DFT results

Calculations on TbTi4N6 (space group Cmcm) with r2SCAN yield a ΔHf of -1.83 eV/atom. Calculations on kagome Fe3Sn2 with r2SCAN yield a net magnetic moment μ of 1.47 Bohr magnetons per atom. When it is measured, the net moment is 1.26 μB/atom (roughly, at 5 K, by magnetometry, on a single crystal). Calculations on interstitial H in Dy4Pd3AgBi4 (space group P-43m) with r2SCAN (remark: 4f moments left out) yield an interstitial hydrogen binding energy of -0.02 eV, a volume change on inserting one H atom of 2.2 Å3 and a net spin moment change of the simulation cell after inserting one hydrogen atom of 0.00 Bohr magnetons. With HSE06+D3, we obtain for InGeTe3 (space group P-31m, No. 162) a theoretical smallest direct band-gap energy Eg,dir of 1.08 eV, a theoretical Eg (with SOC) of 0.47 eV, a density ρ of 6.38 g/cm³ and a decomposition energy ΔEd (compound minus competing phases) of -26 meV/atom. Calculations on the (0001) surface plane of ilmenite-type ZnGeO3 with the study of adsorption in HSE06+D4 (starting from r2SCAN's structures) yield an E_ads of OH (HSE06+D4) of 2.23 eV. Calculations on 1T-TiSeS (space group P3m1, No. 156) with r2SCAN+rVV10 yield a bulk elastic modulus of 39 GPa. Calculations on Mo2TcSe3 (space group P21/m) with r2SCAN yield a theoretical band gap of 0.00 eV. Calculations on NaPt3Si2 (space group Imma, No. 74) with r2SCAN yield a density ρ of 11.10 g/cm³, a cohesive energy Ec of 5.30 eV/atom and a density of states at the Fermi energy of 0.393 per eV per atom. Calculations on the (102) surface plane of stannite CuZn2InSe4 with the study of adsorption in HSE06 (starting from r2SCAN's structures) yield an O adsorption energy (HSE06) of 2.50 eV, a S adsorption energy (HSE06) of 0.91 eV and a HSE06 adsorption energy of O relative to that of S of 1.59 eV. With r2SCAN, against HSE06's band edges, we obtain for interstitial Au (Au_i) in Lu2TiO5 (space group Cmcm, No. 63) a position of the defect's donor level below E_CBM of 1.69 eV, an energy separation between the deepest defect level and the nearest band edge of 1.69 eV and an acceptor ionization energy of 3.10 eV. Calculations on Na4CdP2 (space group R-3m) with r2SCAN yield a shear elastic modulus of 14 GPa and a Young's modulus of 35 GPa. With the study of doping limits (r2SCAN, against HSE06's band edges), we obtain for Zr3SnO8 (space group P-43m, No. 215) an n-type doping limit (E_CBM − EF) of 1.57 eV and a VBM-referenced Fermi energy at the hole-doping limit of 1.87 eV. Calculations on ordered CuIn0.5Al0.5Se2 (space group I-4, No. 82) with HSE06+D3 yield a volume of 22.3 Å³ per atom. With r2SCAN, we obtain for Cs2Bi2O5 (space group P1, No. 1) a net magnetic moment μ of 0.00 Bohr magnetons per atom. With r2SCAN+rVV10, we obtain for KLi2SbS4 (space group I-42m) a ΔHf of -1.03 eV/atom. Calculations on SrSiO3 (space group Pm-3m, No. 221) with HSE06 yield a volume of 9.7 Å³ per atom. In experiments on SrSiO3 (C2/c), the volume is 14.87 Å³/atom (293 K, diffraction).